Computed values

[DFT-HSE06] Cd2HfZrN4 (space group P2/m) (remark: doubtful): CBM effective mass = 0.76 m_e
[DFT-r2SCAN] Ni3In2Se2 (space group R-3m), -1% biaxial strain in the (0001) plane: cell length a = 5.368 Å, lattice constant c = 14.28 Å, mass density = 7.880 g/cc, average nearest-neighbour interatomic distance = 2.410 Å, shortest Ni nearest-neighbour distance = 2.270 Å, longest Ni bond length in the first coordination shell = 2.270 Å [expt.: unstrained Ni3In2Se2 (R-3m): a = 5.416, c = 14.202 Å (powder X-ray diffraction)]
[PET-OMAD-S (machine-learned potential)] tetragonal V4Al3 (space group I4/mmm, no. 139) (remark: without LO-TO splitting): highest optical phonon frequency at Γ = 363 cm⁻¹
[DFT-r2SCAN] rhombohedral ordered Ga0.2Sc0.8N (space group R-3m, no. 166): CBM effective mass = 0.34 m_e